Computed values

Crystal & Space group & System & Method & ΔG_pbx (pH 7, 0 V) [eV per atom] & Fraction of atoms, not counting oxygen and hydrogen, that pass into solution or the gas phase at pH 7 and a potential of 0 V [%] & Volume ratio of oxygen-containing solid products to the parent phase at pH 7 and 0 V \\
\hline
Pd2K & Fd-3m & pH: 7 & a Pourbaix diagram (r2SCAN, with tabulated energies of ions and oxides) & 0.91 & 33 & 0.0 \\
AlZnSbTe & Pmn2_1 & pH: 7 & a Pourbaix diagram (r2SCAN+rVV10, with tabulated energies of ions and oxides) & 1.08 & 0.00 & 0.3 \\
Bi2O3 & P-42_1c & pH: 7 & a Pourbaix diagram (r2SCAN, with tabulated energies of ions and oxides) & 0.46 & 0.00 & 0.0 \\
Pt44La15B16 & P4/mmm & pH: 7 & a Pourbaix diagram (r2SCAN, with tabulated energies of ions and oxides) & 0.96 & 41 & 0.0 \\
FeBa2S4 & Pnma & pH: 7 & a Pourbaix diagram (r2SCAN+rVV10, with tabulated energies of ions and oxides) & 0.34 & 100 & 0.0 \\
alpha-WB & - & pH: 7 & a Pourbaix diagram (r2SCAN, with tabulated energies of ions and oxides) & 1.55 & 100 & 0.0 \\
CsSc2Sb2 & I4/mmm & pH: 7 & a Pourbaix diagram (r2SCAN+rVV10, with tabulated energies of ions and oxides) & 2.01 & 20 & 0.3 \\
W2B & P3_221 & pH: 7 & a Pourbaix diagram (r2SCAN, with tabulated energies of ions and oxides) & 1.30 & 100 & 0.0 \\